{"formula": "NiCu6Zn", "sg": "P4/mmm", "case": "+1.5% (001) biaxial strain, out-of-plane dimension fixed", "xc": "r2SCAN meta-GGA", "N(E) within ~0.2 eV of EF [states/eV per atom]": 0.348, "elastic strain energy [meV per atom]": 4.712, "half-trace of the in-plane stress tensor (compression negative) [GPa]": 4.659}
{"formula": "LaInS2", "sg": "R-3m", "case": "+1.5% biaxial strain in the (0001) plane", "xc": "r2SCAN meta-GGA", "conduction-band effective mass [m0]": 1.02}
{"formula": "Rb2GeBr3Cl2I", "sg": "P1", "case": "Cm order with 40% unlike pairs", "xc": "PBE0", "remark": "doubtful: it includes the strain energy of another functional's geometry", "energy per atom referenced to the Cm-ordered phase with 60% unlike pairs [meV per atom]": 4.229}
{"formula": "RbFeGaF6", "sg": "P312", "xc": "LDA+U", "highest spin moment of any atom [Bohr magnetons]": 3.783}
{"formula": "C10H11NTe", "sg": "P-1", "case": "pressure: 4 GPa", "xc": "r²SCAN+D3(BJ)", "a-axis length [angstrom]": 6.555, "b-axis length [angstrom]": 8.208, "c lattice constant [angstrom]": 8.336, "D_calc [g/cc]": 2.300, "mean NN distance [angstrom]": 1.166, "minimum distance from C to its nearest neighbors [angstrom]": 1.069, "expt.": "C10H11NTe (P-1): a = 7.886, b = 8.385, c = 9.336 Å (single crystal, 294 K, single-crystal X-ray diffraction, on the paper's own axes)"}
{"formula": "Fe2TeS6", "sg": "P42/mnm", "case": "pressure: 20 GPa", "xc": "AM05", "net magnetic moment μ [μ_B/atom]": 0.3}
{"formula": "InAl3Sb4", "sg": "Fmmm", "xc": "r²SCAN-L", "average volume per atom [Å^3/atom]": 25}
{"formula": "Zr2IrNi3Si4", "sg": "P-4m2", "case": "+0.5% biaxial strain in the (001) plane", "xc": "GGA-PBEsol", "average volume per atom [Å^3/atom]": 14}